Calculated properties

| Crystal | Symmetry | Case | lab value | Theory | Average volume per atom [Å3/atom] |
|---|---|---|---|---|---|
| Ge₂N₂O | Cmc2₁ | -0.5% uniaxial strain along [001] | unstrained Ge2N2O (Cmc21): volume = 13.68 Å³/atom (diffraction) | r²SCAN | 13.8 |
| In₇GaAs₆Sb₂ | Pm | +0.8% biaxial strain in the (100) plane | - | GGA-PBEsol | 29.3 |